First-principles data

At the r²SCAN+U level, CaMn2F6 in P-3m1, trigonal shows a formation energy per atom of -3.36 eV atom⁻¹.

According to r²SCAN+U, NaScCrF6 in Pc, monoclinic has a formation energy per atom of -3.46 eV atom⁻¹.

At the r²SCAN+rVV10 level, NaTlZr2Se5 in P21/m (no spin) shows a formation energy per atom of -1.34 eV atom⁻¹.

According to rev-vdW-DF2, BaBi2Te2Se2 in R-3m has a formation energy per atom of -0.78 eV atom⁻¹.

At the HSEsol level, Tl2BaCu2Se5 in P2221, orthorhombic shows a formation energy per atom of -0.69 eV atom⁻¹.

According to r2SCAN, LiAc2OsO6 in P21/c has a formation energy per atom of -2.72 eV atom⁻¹.

According to HSEsol, Ag2Br3 in P-1, triclinic has a formation energy per atom of -0.32 eV atom⁻¹.

According to PBE, HfPd in Cmcm, orthorhombic has a formation energy per atom of -0.66 eV atom⁻¹. In experiments on it, the formation enthalpy is -134.8 kJ/mol (high-temperature mixing calorimetry at 1400 K).

According to r2SCAN, ThB in Cmcm has a formation energy per atom of -0.33 eV atom⁻¹.

According to r²SCAN+rVV10, IrTeBr in R-3, rhombohedral (spin polarization neglected) has a formation energy per atom of -0.29 eV atom⁻¹.

At the r²SCAN+rVV10 level, Cs3Rb2Ca2Cl9 in I4/mmm, tetragonal shows a formation energy per atom of -2.51 eV atom⁻¹.

According to r²SCAN+rVV10, BaPd(SeO3)2 in C2/c, monoclinic has a formation energy per atom of -1.42 eV atom⁻¹.

At the r2SCAN level, Ga(IO3)3 in P63 shows a formation energy per atom of -0.62 eV atom⁻¹.

At the r2SCAN level, K3GdF6 in P21/c, monoclinic shows a formation energy per atom of -3.53 eV atom⁻¹.

According to r²SCAN+rVV10, RbCr2AsTe2 in P-6m2, hexagonal has a formation energy per atom of -0.61 eV atom⁻¹.

According to r²SCAN+U, Li4MnFe3O8 in C2/m, monoclinic has a formation energy per atom of -1.97 eV atom⁻¹.

According to r²SCAN+rVV10, WC-type zirconium monotelluride has a formation energy per atom of -1.07 eV atom⁻¹.

At the r2SCAN level, Ba2TaO3N in Cmcm, orthorhombic shows a formation energy per atom of -2.75 eV atom⁻¹.

According to r²SCAN+rVV10, ZrNTe in P4/nmm has a formation energy per atom of -1.24 eV atom⁻¹.

According to r2SCAN, NaNiRhAs2 in I-4m2, tetragonal (spin polarization neglected) has a formation energy per atom of -0.45 eV atom⁻¹.

At the r2SCAN level, ThMnSiO in P4/nmm, tetragonal shows a formation energy per atom of -1.89 eV atom⁻¹.

At the r2SCAN level, NiPtAl3 in C2/m, monoclinic shows a formation energy per atom of -0.85 eV atom⁻¹.

At the PBE level, GaCr3O6 in R3 shows a formation energy per atom of -1.91 eV atom⁻¹.

According to r²SCAN+rVV10, BaMg3Te4 in Ama2, orthorhombic has a formation energy per atom of -1.24 eV atom⁻¹.

At the PBE level, Nb2W3Si3 in I4/m, tetragonal shows a formation energy per atom of -0.40 eV atom⁻¹.

According to r2SCAN, NaMg4As3 in R-3m, rhombohedral has a formation energy per atom of -0.77 eV atom⁻¹.

At the r²SCAN+U+rVV10 level, CdMnWBr7 in C2221, orthorhombic shows a formation energy per atom of -0.89 eV atom⁻¹.

According to r²SCAN+D4, SiPNH6 in P-1 has a formation energy per atom of -0.12 eV atom⁻¹.

According to r2SCAN, SrLaPtH5 in P-6m2, hexagonal has a formation energy per atom of -0.63 eV atom⁻¹.

According to r²SCAN+rVV10, (H3O)K3(HSO4)4 in P1 has a formation energy per atom of -1.54 eV atom⁻¹.

According to r2SCAN, NaNb2O4 in Pmm2 has a formation energy per atom of -2.55 eV atom⁻¹.

At the r2SCAN level, Cs2HfSeS2 in Cmcm, orthorhombic shows a formation energy per atom of -1.75 eV atom⁻¹.